First-principles data

## ordered WS1.5Se0.5 (Cm), ultrathin sheet, 1 layer
LDA results
theoretical smallest direct gap: 1.809 eV

## Mg2OsH6 (Fm-3m)
HSE06@PBE results
theoretical smallest direct gap: 4.628 eV

## CdHgSSe (R3m), (11-20)-oriented surface, 8.4 Å film
PBE+D3 results
theoretical smallest direct gap: 1.074 eV

## Pb5S4Te (I4/m), (110) surface, 20.1 Å film
HSE06@PBE results
theoretical smallest direct gap: 1.026 eV

## ordered Mg0.5Zn0.5Se (R3m), (11-20)-oriented surface, 8.1 Å film
HSE06@PBE results
theoretical smallest direct gap: 3.356 eV

## Y2O2Te (I4/mmm)
HSE06 results
theoretical smallest direct gap: 3.124 eV

## LaBiO2I2 (P4mm), ultrathin sheet, 1 layer
r²SCAN+rVV10 results
theoretical smallest direct gap: 2.463 eV

## In2AlP3 (Imm2), (010)-oriented surface, 12.2 Å film
HSE06@PBE results
theoretical smallest direct gap: 2.303 eV

## CuPt-ordered InGaAs2 (R3m), (11-20) surface, 6.3 Å film
HSEsol results
theoretical smallest direct gap: 1.290 eV
experimental value: Ga0.5In0.5As (alloy, F-43m): band gap = 0.72 eV (polycrystal, 300 K, direct, n = 5e16 to 2.5e18 cm-3, photoconductivity)

## Zn2NCl (Pna21)
HSE06 results
theoretical smallest direct gap: 3.519 eV
experimental value: band gap = 3.21 eV

## tetragonal ZrOS (P4/nmm), (100) surface, 10.7 Å film
PBEsol results
theoretical smallest direct gap: 1.424 eV

## ordered In0.2Al0.8P (R3m), (11-20)-oriented surface, 3.9 Å film
PBEsol results
theoretical smallest direct gap: 2.221 eV

## Cd3Se2Te (P63mc), (10-10)-oriented surface, 7.6 Å film
PBE+D3(BJ) results
theoretical smallest direct gap: 1.113 eV

## PbCdTe2 (R-3m), (11-20)-oriented surface, 6.6 Å film
PBEsol results
remark: doubtful: the gap is so narrow that the bands may be crossed or inverted
theoretical smallest direct gap: 0.165 eV

## Ag2CO3 (P21/m), (001)-oriented surface, 4.9 Å film
PBE results
theoretical smallest direct gap: 1.860 eV

## cotunnite-type SrH2 (Pnma)
HSE06@PBE results
theoretical smallest direct gap: 4.963 eV

## In3GaAs2Sb2 (Cm), (010)-oriented surface, 6.6 Å film
HSE06 results
theoretical smallest direct gap: 1.107 eV

## ordered Ga0.5Al0.5N (Cm), (010)-oriented surface, 4.8 Å film
PBE+D3 results
theoretical smallest direct gap: 1.578 eV

## SnGeN2 (Ima2), (010) surface, 11.7 Å film
RPBE results
theoretical smallest direct gap: 1.129 eV

## In2SeS (Pmn21)
PBEsol+D3 results
theoretical smallest direct gap: 1.257 eV

## Na4ZnCdS4 (I222), (001)-oriented surface, 16.3 Å film
LDA results
theoretical smallest direct gap: 1.888 eV

## In2GaAs3 (P3m1), (11-20)-oriented surface, 8.6 Å film
HSE06 results
theoretical smallest direct gap: 1.494 eV

## beta-cristobalite SiO2 (I-42d), (110)-oriented surface, 5.3 Å film
PBEsol results
theoretical smallest direct gap: 4.154 eV
experimental value: bulk SiO2 (P42/mnm): optical gap = 8.75 eV (single crystal, 290 K, optical absorption threshold)

## Sb2SeTe2 (C2/m)
HSE06 results
theoretical smallest direct gap: 0.281 eV
experimental value: Sb2SeTe2 (R-3m): band gap = 0.34 eV (296 K, optical transmission)